{"formula": "CuAu-I ordered InGaAs2", "sg": "P-4m2", "case": "Si on In's site next to a vacancy of As, an ordered alloy", "xc": "hybrid DFT (HSE06)", "binding energy (positive if they attract) (Si_In(+1) + v_As(+1) → Si_In–v_As(+2)) [eV]": -0.72}
{"formula": "Ni3Pt4Sn", "sg": "I4/mmm", "case": "(101) facet, Ni termination above Pt and Ni and, on the other side, Pt termination above Sn", "xc": "DFT (r2SCAN)", "mean surface energy [J/m²]": 1.99, "mean tensile surface stress averaged over directions [N/m]": 2.2}
{"formula": "bixbyite In2O3", "sg": "Ia-3", "case": "Zn on In's site next to interstitial F", "xc": "hybrid DFT (HSE06)", "remark": "Zn_In–F_i can rearrange into a lower defect; F_i can rearrange into a lower defect", "binding energy (positive if they attract) (Zn_In(-1) + F_i(0) → Zn_In–F_i(-1)) [eV]": 0.41, "binding energy (positive if they attract) (Zn_In(-1) + F_i(-1) → Zn_In–F_i(-2)) [eV]": -0.29}
{"formula": "HgSb2Se2Cl2", "sg": "C2/m", "xc": "r2SCAN+rVV10", "layer electron affinity [eV]": 5.57, "layer thickness between outermost nuclei [Å]": 5.96, "layer spacing in the crystal [Å]": 5.77, "shortest contact between layers [Å]": 3.40}
{"formula": "4H-SiC", "sg": "P63mc", "case": "B on Si's site", "xc": "hybrid DFT (HSE06)", "remark": "at or just beyond a band edge in HSE06", "transition level above valence band (+1/0) [eV]": -0.08, "transition level below conduction band (+1/0) [eV]": 3.22}
{"formula": "chalcopyrite CuBSe2", "sg": "I-42d", "case": "V(Se)", "xc": "r2SCAN with HSE06 band edges", "remark": "further charges may be stable", "transition level above valence band (+2/0) [eV]": 0.03, "transition level below conduction band (+2/0) [eV]": 2.36, "transition level above valence band (0/-1) [eV]": 1.05, "transition level below conduction band (0/-1) [eV]": 1.34}
{"formula": "2H-MoS2", "sg": "P63/mmc", "case": "Gd(Mo)", "xc": "r2SCAN+rVV10 with HSE06 band edges", "remark": "further charges may be stable; 4f levels left out", "transition level above valence band (0/-1) [eV]": 0.16, "transition level below conduction band (0/-1) [eV]": 1.32}
{"formula": "Zn2SeS", "sg": "R3m", "case": "S(Zn), site 3a at 0 0 0", "xc": "r2SCAN with HSE06 band edges", "remark": "further charges may be stable", "transition level above valence band (+2/+1) [eV]": 0.13, "transition level below conduction band (+2/+1) [eV]": 2.48, "transition level above valence band (+1/0) [eV]": 0.54, "transition level below conduction band (+1/0) [eV]": 2.08, "transition level above valence band (0/-2) [eV]": 1.58, "transition level below conduction band (0/-2) [eV]": 1.03}
{"formula": "IrAs3", "sg": "Im-3", "case": "(110) facet, 2 As termination above Ir2As2, from the bulk band edges", "xc": "hybrid DFT (HSE06)", "ionization energy [eV]": 4.7}
{"formula": "B2 ScCu", "case": "(111) facet, Sc termination above Cu", "xc": "DFT (r2SCAN)", "work function [eV]": 2.7}
{"formula": "In3AlAs4", "sg": "P-43m", "case": "Mg(In)", "xc": "r2SCAN+rVV10 with HSE06 band edges", "transition level above valence band (0/-1) [eV]": 0.04, "transition level below conduction band (0/-1) [eV]": 0.99}
{"formula": "VAs2", "sg": "C2/m", "case": "neutral Vac(V), V-rich", "xc": "DFT (r2SCAN)", "formation energy [eV]": 3.7}
{"formula": "WGe2", "sg": "I4/mmm", "case": "dilute Hf impurity", "xc": "DFT (r2SCAN)", "remark": "it replaces W; with a chemical potential of 0.0 eV for the replaced atom", "heat of solution from its element [eV]": -1.00}
{"formula": "HgBeS2", "sg": "I-42d", "case": "V(Be)", "xc": "hybrid DFT (HSE06)", "transition level above valence band (+4/+2) [eV]": 0.20, "transition level below conduction band (+4/+2) [eV]": 2.29, "transition level above valence band (+2/0) [eV]": 0.85, "transition level below conduction band (+2/0) [eV]": 1.64, "transition level above valence band (0/-2) [eV]": 1.01, "transition level below conduction band (0/-2) [eV]": 1.48}
{"formula": "NaS2", "sg": "I-42d", "case": "Br(S), site 16e at 0.03 0.25 0.3", "xc": "r2SCAN with HSE06 band edges", "transition level above valence band (0/-1) [eV]": 1.69, "transition level below conduction band (0/-1) [eV]": 1.41}
{"formula": "HgCd3Te4", "sg": "I-42m", "case": "V(Hg)", "xc": "r2SCAN+rVV10 with HSE06 band edges", "transition level above valence band (-1/-2) [eV]": 0.43, "transition level below conduction band (-1/-2) [eV]": 0.72}
{"formula": "Pd3P2S8", "sg": "P-3m1", "case": "neutral P vacancy, P-rich", "xc": "r2SCAN+rVV10", "remark": "ends as S on P's site beside a vacancy of S", "formation energy [eV]": 2.4}
{"formula": "Bi1.5Cr0.5Te3", "sg": "R-3m", "case": "configurationally random alloy", "xc": "r2SCAN+rVV10", "volume [Å³ per atom]": 33}
{"formula": "Mg2HgZnSe4", "sg": "I-42m", "case": "V(Hg), in the growth that favours it most", "xc": "r2SCAN+rVV10 with HSE06 band edges", "formation energy with Fermi level at valence band top (charge +2) [eV]": 1.30, "formation energy with Fermi level at valence band top (charge +1) [eV]": 2.49, "formation energy with Fermi level at valence band top (charge 0) [eV]": 2.72, "formation energy with Fermi level at valence band top (charge -1) [eV]": 2.89, "formation energy with Fermi level at valence band top (charge -2) [eV]": 4.21}
{"formula": "K3Ag3As2", "sg": "R-3m", "case": "C on As's site", "xc": "r2SCAN+rVV10 with HSE06 band edges", "zero phonon line (hole capture at charge -1) [eV]": 1.04, "relaxation energy (hole capture at charge -1) [eV]": 0.27, "mean phonon energy (hole capture at charge -1) [meV]": 28, "lower bound on the Huang Rhys factor (hole capture at charge -1)": 9.6, "classical barrier to nonradiative capture (hole capture at charge -1) [eV]": 0.57, "emission peak if radiative (hole capture at charge -1) [eV]": 0.78}
{"formula": "sarcopside-type Ni3(PO4)2", "xc": "r2SCAN+U", "volume [Å³ per atom]": 11, "experimental value": "volume = 10.65 Å³/atom (diffraction)"}
{"formula": "CdZnSe2", "sg": "I-42d", "case": "Cd(i)", "xc": "r2SCAN+rVV10 with HSE06 band edges", "remark": "further charges may be stable", "zero phonon line (hole capture at charge +1) [eV]": 1.69, "relaxation energy (hole capture at charge +1) [eV]": 0.37, "emission peak if radiative (hole capture at charge +1) [eV]": 1.33, "emission width at 300 K (hole capture at charge +1) [eV]": 0.33}
{"formula": "CoPO3F·3H2O", "sg": "P-1", "case": "(010) facet, H termination above H and F", "xc": "r2SCAN+U+rVV10", "surface energy [J/m²]": 0.3}
{"formula": "Sc0.75Ta0.25CoGe", "sg": "Pnma", "case": "configurationally random alloy", "xc": "DFT (r2SCAN)", "mean sizes of spin moments in atomic spheres (Co) [μB]": 0.98}